Al$_2$YLuO$_6$ [P4/mmm] by MACE-MPA-0 (machine-learned potential) -> formation enthalpy -3.32 eV/atom
CuW [Pm$\bar{3}$m] by EAM (force field) -> V/N 14.0 A^3/atom
ZrSi$_3$C$_2$Ge$_2$ [P3m1] by GFN1-xTB (tight binding) (remark: doubtful: so small a gap may close between the k-points) -> computed E$_g$ 0.03 eV
SiC [Imm2] by GFN1-xTB (tight binding) -> V/N 11.5 A^3/atom; vs experiment: SiC (R3m): volume = 10.33 Å³/atom (diffraction)
corundum (Al$_2$O$_3$), -3.6% biaxial strain parallel to (0001), zero out-of-plane strain by MACE-MPA-0 (machine-learned potential) -> strain energy 46.83 meV/atom, average in-plane stress (σ$_{xx}$ + σ$_{yy}$)/2 (tensile > 0) -25.93 GPa
Fe$_5$MnSe$_6$ [P$\bar{3}$m1], ε$_{biax}$ = -1.2% in the (0001) plane by LDA -> relative change in the (0001) interplanar spacing 1.074 %
AlCu [Pm$\bar{3}$m] by PBEsol -> density of states within about 0.2 eV of the Fermi energy 0.317 states/eV per atom, mean carrier speed at the Fermi energy 8.483 10⁵ m/s, direction-averaged Drude plasma frequency 7.473 eV, bulk resistivity × MFP, directional mean 9.215 10⁻¹⁶ Ω m²
SnPb$_4$Se$_5$ [I4/mmm], ε$_{biax}$ = -0.8% in the (001) plane by LDA -> V/N 27.4 A^3/atom
MnO2 [P42nm], +0.5% uniaxial strain along [110] by r2SCAN -> average lateral strain -0.078 %
CrSeO4 [C2/c], on the lattice of PdSeO4 by TPSS -> maximum local spin moment 3.518 μB
Ti$_5$SiN$_8$ [R$\bar{3}$m], 10 GPa by LDA -> computed E$_g$ 0.16 eV
Ni [Fm$\bar{3}$m], -2.25% uniaxial deformation along [110] by RPBE -> net spin moment 0.66 Bohr magnetons per atom; vs experiment: unstrained Ni (Fm-3m): saturation moment per atom = 0.6 μB (bulk value)
gamma′-Fe4N [Pm-3m] by PBE (remark: doubtful: it includes the strain energy of another functional's geometry) -> formation enthalpy -0.05 eV/atom; vs experiment: formation enthalpy = -10.9 kJ/mol (298 K)
Mn$_4$CdS$_5$ [R$\bar{3}$m], +1.5% biaxial strain parallel to (0001), zero out-of-plane strain by PBEsol -> net spin moment 1.73 Bohr magnetons per atom
Ti$_2$CN [P4/mmm] by PBE -> density of states within about 0.2 eV of the Fermi energy 0.320 states/eV per atom, mean carrier speed at the Fermi energy 5.903 10⁵ m/s
NbLaO$_3$ [Pm$\bar{3}$m] by TPSS -> density of states within about 0.2 eV of the Fermi energy 0.473 states/eV per atom
FeCrNa$_2$F$_6$ [C2/m] by r2SCAN -> net spin moment 0.77 Bohr magnetons per atom
GaBP$_2$ [P$\bar{4}$m2], 5 GPa by PBEsol -> unit cell dimension a 3.422 Å, lattice constant c 5.075 Å, ρ$_{calc}$ 3.980 g/cm^3, average nearest-neighbor distance 2.074 Å, shortest Ga–neighbor distance in the first coordination shell 2.263 Å, longest Ga bond length in the first coordination shell 2.263 Å
NiCo$_2$Fe [P4/mmm] by PBE -> formation enthalpy -0.03 eV/atom
hcp Cu [P6$_3$/mmc], ε$_{biax}$ = -2.4% in the (11$\bar{2}$0) plane by PET-OMat-S (machine-learned potential) (remark: without LO-TO splitting) -> highest optical phonon frequency at Γ 266 cm-1
FeMnSr$_2$O$_6$ [P4/mmm], ε$_{biax}$ = +0.75% in the (001) plane by PBEsol -> computed E$_g$ 0.00 eV
WC-type WN, +2.4% uniaxial deformation along [1$\bar{1}$00] by LDA (remark: doubtful) -> strain energy 9.850 meV/atom
VTiO$_4$ [P$\bar{4}$2$_1$m], +3% uniaxial deformation along [110] by PBEsol -> unit cell dimension a 4.624 Å, lattice constant c 5.739 Å, ρ$_{calc}$ 4.409 g/cm^3, average nearest-neighbor distance 1.865 Å, shortest V–neighbor distance in the first coordination shell 1.803 Å, longest V bond length in the first coordination shell 2.027 Å
Sn2GeC [P-4m2], at 2 GPa by PBE -> V/N 22.0 A^3/atom